Calculated properties

Hf<sub>2</sub>TiSiO<sub>8</sub> (P2/m), at 6 GPa by DFT (r2SCAN) → volume per atom 10.5 Å³/atom
cotunnite-type calcium fluoride by DFT-LDA → volume per atom 11.5 Å³/atom; vs experiment: CaF2 (Fm-3m): volume 13.58 Å³/atom (diffraction)
Fe5Mn3 (I4/mmm) by MACE-MPA-0 (machine-learned potential) → volume per atom 11.2 Å³/atom
ZrTiPd<sub>2</sub>Si<sub>2</sub> (R3m), +1.6% biaxial strain in the (11-20) plane by PET-OMat-S (machine-learned potential) → volume per atom 18.2 Å³/atom